Calculated properties

Within MACE-MPA-0+D3(BJ) (machine-learned potential), Si2Se3S [P21] is found to have an atomic volume of 25.5 Å³ per atom.
As measured, MnGeO3 (orthorhombic, Pbca) has an ordered moment of 4.27 μB (for Mn, 1.1 K, Mn II site). orthorhombic MnGeO3 [#51] was studied in DFT-HSE06 (remark: not the ground state), where its largest local spin magnetic moment μ_spin equals 4.316 Bohr magnetons.
Within DFT-PBEsol, AuSnSb [F-43m] (remark: doubtful) is found to have a D(E) averaged from about 0.2 eV below to about 0.2 eV above EF of 0.345 states/eV per atom.
Experiment gives unstrained InS (orthorhombic, Pnnm) a smallest direct gap of 2.58 eV (single crystal, 10 K, optical absorption). orthorhombic InS [#58] (under biaxial strain of -0.5% in the (001) plane) was studied in DFT-r2SCAN, where its calculated smallest valence-to-conduction band gap at the same k-point equals 2.142 eV.
orthorhombic Zn4AlGa3O10 [#42] was studied in DFT-r2SCAN, where its ΔHf equals -1.84 eV/atom.
When unstrained Sn (I41/amd) is measured, the volume is 27.05 Å³/atom (diffraction). Within PBEsol+D3(BJ), β-Sn (under biaxial strain of -2% in the (110) plane) is found to have an atomic volume of 25.2 Å³ per atom.
orthorhombic ordered Cs0.5K0.5S [#44] was studied in DFT-PBEsol, where its calculated smallest valence-to-conduction band gap at the same k-point equals 1.951 eV.
Within DFT-HSE06, hexagonal Hf4N2AsTe [#187] (lattice fixed to that of Hf4C2AsTe) is found to have a calculated band gap of 0.00 eV.